{"compound": "Si₂Te", "space_group": "Cmcm", "method": "optB86b-vdW", "density [g/cm³]": 3.95, "energy above competing phases [meV/atom]": 45, "states at Fermi level [per eV per atom]": 0.16}
{"compound": "calcium ferrite-type strontium indium oxide", "method": "r²SCAN+rVV10", "density [g/cm³]": 6.88, "energy above competing phases [meV/atom]": -80, "cohesive energy [eV/atom]": 4.98}
{"compound": "MgCdS₂", "space_group": "P4̄m2", "method": "strained cells' levels (r²SCAN, without spin-orbit coupling)", "electrons' deformation potential [eV]": 3.2}
{"compound": "pyrite-type silicon diphosphide", "method": "r²SCAN", "formation energy [eV/atom]": -0.14}
{"compound": "YP", "space_group": "Fm-3m", "method": "a learned potential, at 300 K with vibrations, on a structure that the potential relaxed and DFT didn't", "volume at 300 K with vibrations by a learned potential [Å³ per atom]": 22.64, "lab value": "volume 22.69 Å³/atom (diffraction)"}
{"compound": "Zr₄CoN₂", "space_group": "Cmcm", "method": "r²SCAN", "volume [Å³/atom]": 15.0}
{"compound": "Pd₇InGa₂", "space_group": "I4/mmm", "method": "r²SCAN+rVV10", "magnetic moment [μB/atom]": 0.00}
{"compound": "T2-Nb₅SiB₂", "system": "(211)-oriented surface", "method": "r²SCAN", "surface energy [J/m2]": 2.90}